DFT results

Calculations on O'3-NaNiO<sub>2</sub> in C2/m with DFT-HSE06 yield a cell volume per atom of 9.8 Å^3/atom. When it is measured, the volume is 9.98 Å³/atom (diffraction). With DFT-r2SCAN, we obtain for SrAgGe in P-6m2 a calculated bandgap energy of 0.00 eV. Calculations on LiS·H<sub>2</sub>O in Immm with DFT-HSE06 yield a calculated bandgap energy of 3.29 eV. With DFT-r2SCAN, we obtain for Li5ON in Imm2 an enthalpy of formation of -1.00 eV/atom. With DFT-HSE06, we obtain for AgSiBO<sub>4</sub> in R-3m a calculated minimum direct band gap of 4.26 eV. Calculations on Gd<sub>5</sub>Sn<sub>3</sub> in P6<sub>3</sub>/mcm with DFT-r2SCAN yield a magnetization M of 4.76 μ_B/atom. Calculations on Ta<sub>4</sub>C<sub>2</sub>PCl in R-3m with r²SCAN+rVV10 yield a cell volume per atom of 14.3 Å^3/atom. Calculations on NaMoF<sub>4</sub> in P2/c with DFT-r2SCAN yield a maximum local moment m<sub>max</sub> of 1.62 μ_B, a magnetization of 0.00 T and an energy of the lowest non-ferromagnetic order relative to the ferromagnetic state of -4.2 meV per magnetic atom.